Simulation summary

Np4Ru7Ge6 in Im-3m, no. 229 was studied in r²SCAN, where its computed E_gap equals 0.00 eV.

ZnInGaSe2S2 in C2, no. 5 was studied in r²SCAN, where its B/G equals 1.79, its longitudinal speed of sound equals 3.99 km s⁻¹, its shear wave velocity equals 2.26 km s⁻¹, its mean sound speed equals 2.51 km s⁻¹, its Debye temp. equals 258 K and its κ_min equals 0.56 W m⁻¹ K⁻¹.

USnN in P4/nmm, no. 129 was studied in r²SCAN, where its average volume per atom equals 20.6 Å³/atom.

Within r²SCAN+rVV10, AlH5 in P2/m, no. 10 is found to have an electron effective mass m* of 0.41 m₀.

BaPb3O4 in P-62c, no. 190 was studied in r²SCAN + spin-orbit coupling, where its spin splitting ΔEVB equals 0.00 meV and its magnitude of the conduction-band spin splitting equals 0.00 meV.

Within HSE06, NaCoZnH6 in P312 is found to have a computed E_gap of 2.99 eV.

Within r²SCAN+rVV10, CaSb3 in P-1, no. 2 is found to have a mean Ca Bader volume of 15.5 Å3 and a mean Sb Bader volume of 34.6 Å3.

YIrC2 in Amm2, no. 38 was studied in r²SCAN, where its real relative permittivity (n² − k²) at 633 nm equals 11 and its imaginary dielectric function ε2(633 nm) equals 12.

Co3Ge in Pm-3m, no. 221 was studied in r²SCAN, where its formation energy from the elements equals 0.06 eV per atom.

Nb4Co2In5 in P2/m was studied in r²SCAN, where its number of electrons in occupied 5p states per In atom equals 2.1 and its EF-referenced center of mass of the occupied In 5p partial DOS equals -3.38 eV.

Within r²SCAN, GdZn2 in Imma, no. 74 is found to have a reflectivity (450 nm) of 44 %, a reflectivity (550 nm) of 55 %, a reflectivity (633 nm) of 59 % and a reflectivity (650 nm) of 59 %.

Hf6CN5 in C2/m, no. 12 was studied in r²SCAN, where its elastic constant C46 equals 38.7 GPa.

Sr3Ca4Ag4 in Immm, no. 71 was studied in r²SCAN, where its perceptual lightness L* equals 87, its CIELAB a* (+ red, − green) equals 1, its b* coordinate in CIELAB colour space equals 9 and its CIELAB chroma C* equals 9.

Within r²SCAN, Ca8Ir2Cu in Cm, no. 8 is found to have a Ca 3d partial density of states at the Fermi level per eV per Ca atom of 0.33, an Ir 5d partial density of states at the Fermi level per eV per Ir atom of 0.18 and a Cu 3d partial density of states at the Fermi level per eV per Cu atom of 0.039.

YTcO4Br in C2/m was studied in r²SCAN, where its electron effective mass along a direction 4° from [100] equals 2.1 m₀, its electron effective mass along the b axis equals 3.9 m₀ and its effective mass of electrons at an angle of 4° to the normal of the ab plane equals 10 m₀.

La6AlSb2 in P-62m was studied in r²SCAN+rVV10, where its normalized volume derivative of the magnetic moment, (V/M)(dM/dV) equals 0.82 and its incompressibility K equals 47.2 GPa.

Y6IrO12 in R-3, no. 148 was studied in HSE06, where its computed E_gap equals 2.20 eV.

Within r²SCAN, NbNiB in C2/m, no. 12 is found to have an average volume per atom of 11.0 Å³/atom. In the lab, NbNiB (Cmcm) shows a volume of 11.41 Å³/atom (diffraction).

Within r²SCAN+rVV10, ScI2 in P63mc, no. 186 is found to have a perceptual lightness L* of 37, a CIELAB a* (+ red, − green) of -2, a b* coordinate in CIELAB colour space of -12 and a CIELAB chroma C* of 12.

HfTaCo in Fmmm, no. 69 was studied in r²SCAN, where its ρλ product along the least favorable axis equals 23.0 ×10⁻¹⁶ Ω m².

SrLa2Ga6 in P6/mmm, no. 191 was studied in r²SCAN, where its ⟨q_Bader⟩(Sr) equals 1.37 e, its ⟨q_Bader⟩(La) equals 1.48 e and its ⟨q_Bader⟩(Ga) equals -0.72 e.

Within r²SCAN, Au5ZnGa in Cmcm, no. 63 is found to have an imaginary part of the interband dielectric function at 3 eV of 8.7 and an imaginary part of the interband dielectric function at 5 eV of 4.9.

Within r²SCAN+U, TlAcMn2O6 in Imm2, no. 44 is found to have a μ_Mn of 3.37 Bohr magnetons.

Ca2Sn3 in P4/mbm, no. 127 was studied in r²SCAN, where its number of electrons in occupied 5s states per Sn atom equals 1.6, its EF-referenced center of mass of the occupied Sn 5s partial DOS equals -7.06 eV, its number of electrons in occupied 5p states per Sn atom equals 3.2 and its EF-referenced center of mass of the occupied Sn 5p partial DOS equals -2.27 eV.

Within r²SCAN, Ca2LaAg2Al7 in R-3m, no. 166 is found to have a perceptual lightness L* of 81, a CIELAB a* (+ red, − green) of -2, a b* coordinate in CIELAB colour space of 3 and a CIELAB chroma C* of 4.

Within r²SCAN, MgAu2Sn in Pm, no. 6 is found to have a width of the hyperbolic frequency range of 0.00 eV and an average imaginary part of the interband relative permittivity (800–2500 nm) of 56.

Zr4NbNi5Sn5 in R3m, no. 160 was studied in r²SCAN, where its Zr 4d partial density of states at the Fermi level per eV per Zr atom equals 0.23, its Nb 4d partial density of states at the Fermi level per eV per Nb atom equals 1.27, its Ni 3d partial density of states at the Fermi level per eV per Ni atom equals 0.27, its Sn 5s partial density of states at the Fermi level per eV per Sn atom equals 0.004 and its Sn 5p partial density of states at the Fermi level per eV per Sn atom equals 0.10.

Within r²SCAN+U, Ba2Co4O7Cl in P-1 is found to have a number of electrons in occupied 2p states per O atom of 5.1 and an EF-referenced center of mass of the occupied O 2p partial DOS of -3.81 eV.

Within r²SCAN, Sc4GaTeSe2 in P2/m, no. 10 is found to have a volume-normalised absorption cross-section of a small spherical particle in water over 400–700 nm of 22 μm²/μm³ and a volume-normalised absorption cross-section of a small spherical particle in water over 700–1350 nm of 8.7 μm²/μm³.

Within r²SCAN, RbNaYF5 in C2/c, no. 15 is found to have an average volume per atom of 19.5 Å³/atom.

Within r²SCAN, FePt5 in P-62m, no. 189 is found to have an average volume per atom of 15.0 Å³/atom.

Cs2InTiI6 in C2/m, no. 12 was studied in r²SCAN + spin-orbit coupling, where its orbital moment μL of Ti for spins parallel to [0.77 0.01 1] equals -0.010 Bohr magnetons and its orbital moment μL of Ti for spins parallel to [−0.42 0 1] equals 0.000 Bohr magnetons.